Calculated properties

At the PBE level, ScCrB₄ (Cmmm, #65) shows a largest site-resolved magnetic moment of 0.80 μ_B, a μ_0M_s of 0.00 T, a magnitude of the spin polarisation P at the Fermi energy of 0.0 % and an energy of the lowest non-ferromagnetic order relative to the ferromagnetic state of -36 meV per magnetic atom. In experiments on CuI (F-43m), the band gap is 2.95 eV (298 K). At the HSE06 level, CuI (copper(I) iodide) (P-3m1, #164) shows a computed band gap of 2.9 eV. According to PBE, Fe₂Sn₃Sb (Fmm2, #42) has a largest site-resolved magnetic moment of 2.00 μ_B, a μ_0M_s of 0.00 T, a magnitude of the spin polarisation P at the Fermi energy of 0.0 % and an energy of the lowest non-ferromagnetic order relative to the ferromagnetic state of -1 meV per magnetic atom. In the lab, LaB3O6 (C2/c) shows a volume of 10.60 Å³/atom (diffraction). According to HSE06, LaB3O6 (C2/c) has an average volume per atom of 11 A^3/atom.